Simulation summary

[r²SCAN+D4] Ni3B (space group Pnma): volume = 9.1 A^3/atom [measured: volume 9.48 Å³/atom (293 K, diffraction)]
[PBE0] inverse spinel MgIn2S4 (space group Imma): volume = 22.1 A^3/atom [measured: MgIn2S4 (Fd-3m): volume 21.80 Å³/atom (diffraction)]